Calculated properties

pyrophanite (MnTiO3) (R-3) by r²SCANh → spin moment at the Mn site 4.14 μB [measured: ordered moment 4.6 μB (for Mn, neutron diffraction)]
wurtz-kesterite Li2ZnSnSe4 by BEEF-vdW → a-axis length 6.835 Å, unit cell dimension b 7.172 Å, c 10.857 Å, lattice angle β 128.95 ° [measured: a = 6.685, b = 7.03 Å (single crystal, 296 K, single-crystal X-ray diffraction, on the paper's own axes)]
rhodochrosite (manganese(II) carbonate) by PBEsol (remark: in its own antiferromagnetic order) → net magnetization 0.00 μ_B/atom
DyNiSb (F-43m), on the r2SCAN structure by HSE06 (remark: 4f levels left out) → theoretical minimum vertical gap between the valence and conduction bands 1.54 eV
tetragonal YAu2 (I4/mmm) by vdW-DF-cx → a-axis length 3.688 Å, c 8.962 Å [measured: a = 3.691, c = 8.959 Å (MoSi2 type)]
orthorhombic perovskite thulium orthoferrite by HSE06 (remark: of the electrons alone, at long wavelengths) → n 2.22, optical anisotropy Δn 0.0576
cubic Laves phase LuFe2 by r²SCAN+D4 → volume 15.5 A^3/atom
cubic ZnCr2Se4 (Fd-3m) by vdW-DF2 → a-axis length 10.899 Å [measured: a = 10.443 Å (cubic)]
hexagonal Ti2Ga (P63/mmc) by HSE06+D3 → volume 15.2 A^3/atom [measured: volume 16.15 Å³/atom (diffraction)]
monoclinic potassium triborate (P21/c) by BEEF-vdW, with its ensemble's spread → formation energy per atom -2.41 eV per atom [measured: K2B6O10 (phase not stated): formation enthalpy -1107.4 kcal/mol (polycrystal, 298 K, solution calorimetry)]
rhombohedral lithium nitrate (R-3c) by r2SCAN → a-axis length 4.686 Å, c 15.008 Å [measured: a = 4.692, c = 15.206 Å (calcite type (NaNO3 structure), hexagonal cell, 293 K)]
cubic silver orthophosphate (P-43n) by revPBE → volume 14.9 A^3/atom [measured: volume 13.68 Å³/atom (diffraction)]
orthorhombic sodium ditungstate (Cmce) by r²SCANh → theoretical band gap 5.26 eV
Sr2YNbO6 (P21/c) by HSE06+D3 → formation energy per atom -3.31 eV per atom
hashemite (barium chromate), on the r2SCAN structure by CAM-B3LYP → theoretical minimum vertical gap between the valence and conduction bands 7.59 eV [measured: band gap 2.63 eV (powder, UV-visible diffuse reflectance)]
tetragonal EuIrGe3 (I4mm) by r2SCAN → volume 19.7 A^3/atom